[PBEsol] Ga4Al3As6P (space group I-4m2, tetragonal): average volume per atom = 22 Å3/atom
[PBEsol] Ga3N2P (space group P3m1, trigonal): unit cell dimension a = 3.384 Å, c lattice constant = 8.471 Å, calculated density = 5.301 g/cm³, mean nearest-neighbour (NN) spacing = 2.010 Å
[optB86b-vdW] Sc3Co2Ge3 (space group Cmcm), +1% biaxial strain in the (001) plane: average DOS within approximately ±0.4 eV of the Fermi level = 0.697 states/eV per atom
[rev-vdW-DF2] PbWS2Se2 (space group P2/m, monoclinic), ε_[001] = -0.8%, uniaxial: strain energy = 0.289 meV per atom, σ (uniaxial, tension positive) = -0.583 GPa
[SevenNet-l3i5 (machine-learned potential)] ordered TiSi0.75Ge0.25 (space group P2/m, monoclinic), ε_[001] = -0.8%, uniaxial (remark: doubtful): average volume per atom = 15 Å3/atom
[PBE] SrSnO3 (space group Imma, orthorhombic), under biaxial strain of -0.75% in the (001) plane: first-shell Sn bond distance (max.) = 2.078 Å, relative change in the (001) interplanar spacing = 0.493 %
[vdW-DF] CoCu (space group P-6m2, hexagonal), under biaxial strain of -0.8% in the (10-10) plane: computed band gap = 0.0 eV
[PW91] SnSe, two-dimensional structure: computed band gap = 1.0 eV
[PBEsol] Cu (space group Fm-3m), at 3 GPa: average volume per atom = 11 Å3/atom [experiment: Cu (Fm-3m) at ambient pressure: volume = 11.49 Å³/atom (180 K, diffraction)]
[MS2] CsCuBr3 (space group P63/mmc): computed band gap = 0.0 eV [experiment: CsCuBr3 (orthorhombic, face-sharing octahedral dimers, C2221): band gap = 1.8 eV (powder, 300 K, diffuse reflectance UV-Vis)]
[MACE-MPA-0 (machine-learned potential)] InGaO3 (space group R3c, rhombohedral), under biaxial strain of +3% in the (0001) plane: average volume per atom = 12 Å3/atom [experiment: unstrained InGaO3 (P63/mmc): volume = 11.42 Å³/atom (diffraction)]
[optB88-vdW] AlTaO4 (space group P-4m2, tetragonal): average volume per atom = 10 Å3/atom [experiment: AlTaO4 (C2/m): volume = 11.73 Å³/atom (diffraction)]
[PET-OMat-S+D3(BJ) (machine-learned potential)] gamma-AlH3, (010)-plane biaxial strain: -4.5%, cell clamped out of plane: strain energy = 13.36 meV per atom, mean in-plane stress (negative in compression) = -5.454 GPa
[r2SCAN] HfMoN2 (space group P-6m2, hexagonal): lowest optical-branch frequency at the BZ center (negative for an imaginary mode) = 97.79 cm^-1
[PET-OMat-S (machine-learned potential)] CoPd3Si8 (space group Cmmm): lowest optical-branch frequency at the BZ center (negative for an imaginary mode) = 29.17 cm^-1
[r2SCAN] BaSc2B2O7 (space group R32, rhombohedral): computed band gap = 4.6 eV
[PBEsol] SrCd2As2 (space group P-3m1, trigonal), under biaxial strain of +1.2% in the (0001) plane: average volume per atom = 25 Å3/atom
[HSE06@PBE] 4H-ZnSe: computed band gap = 2.3 eV [experiment: ZnSe (zincblende, F-43m): band gap = 2.7 eV (298 K)]
[r2SCAN] anti-Ruddlesden–Popper Ca4As2O (space group I4/mmm): compression modulus = 62 GPa
[MACE-MPA-0 (machine-learned potential)] Co2AlSi2 (space group P-3m1, trigonal): average volume per atom = 12 Å3/atom
[PET-OMat-S (machine-learned potential)] ordered Cd0.5Zn0.5WO4 (space group P2, monoclinic), pressure: 20 GPa: average volume per atom = 11 Å3/atom
[MACE-MPA-0+D3(BJ) (machine-learned potential)] ordered Hg0.5Zn0.5S (space group P63mc, hexagonal): arithmetic mean of the Voigt and Reuss shear moduli = 21.15 GPa, E_VRH = 57.41 GPa, C11 = 92.00 GPa, C12 = 54.57 GPa, C13 = 47.25 GPa, C33 = 122.4 GPa
[PBEsol] δ-WC: lowest optical-branch frequency at the BZ center (negative for an imaginary mode) = 590.0 cm^-1
[GFN1-xTB (tight binding)] ordered InP0.4As0.6 (space group Imm2, orthorhombic): arithmetic mean of the Voigt and Reuss shear moduli = 18.39 GPa, E_VRH = 49.91 GPa, ν_VRH = 0.357, empirical-model Hv = 2.777 GPa, aggregate compressional wave velocity VP = 3.983 km s⁻¹, transverse sound velocity vt of the polycrystalline aggregate = 1.878 km s⁻¹
[WC] BiSb5Te9, two-dimensional structure, uniaxially strained by +2% along a shortest lattice vector: valence band maximum below the vacuum level = 5.0 eV
[GFN1-xTB (tight binding)] In4GaScN6 (space group Cm, monoclinic): arithmetic mean of the Voigt and Reuss shear moduli = 28.08 GPa, E_VRH = 75.30 GPa, ν_VRH = 0.341, aggregate compressional wave velocity VP = 4.196 km s⁻¹, transverse sound velocity vt of the polycrystalline aggregate = 2.061 km s⁻¹, Debye temperature from elastic constants = 287.4 K
[GW (G₀W₀@PBE)] KNO2 (space group Imm2): computed band gap = 6.8 eV
[PBEsol] EuSi2 (space group P4132, cubic): net magnetization = 2.3 μB per atom
[HSE06@PBE] R-Nb2O5, ε_[010] = +0.5%, uniaxial: computed band gap = 4.1 eV [experiment: unstrained Nb2O5 (U3O8 type): band gap = 3.3 eV]
[vdW-DF2] CuPt-ordered GaP0.5As0.5, under biaxial strain of +1.5% in the (11-20) plane: strain energy = 3.696 meV per atom, mean in-plane stress (negative in compression) = 1.705 GPa
[PBE] Ni3N (space group P6322), +2% biaxial strain in the (0001) plane: unit cell dimension a = 4.701 Å, c lattice constant = 4.210 Å, calculated density = 7.835 g/cm³, mean nearest-neighbour (NN) spacing = 1.891 Å, shortest center-to-vertex distance in the N coordination polyhedron = 1.891 Å, first-shell N bond distance (max.) = 1.891 Å [experiment: unstrained Ni3N (P6322): a = 4.622, c = 4.306 Å; unstrained Ni3N (hexagonal, P6322): density = 7.66 g/cm³]
[PBE+D3(BJ)] Al4NPAs2 (space group Pmm2, orthorhombic): average volume per atom = 20 Å3/atom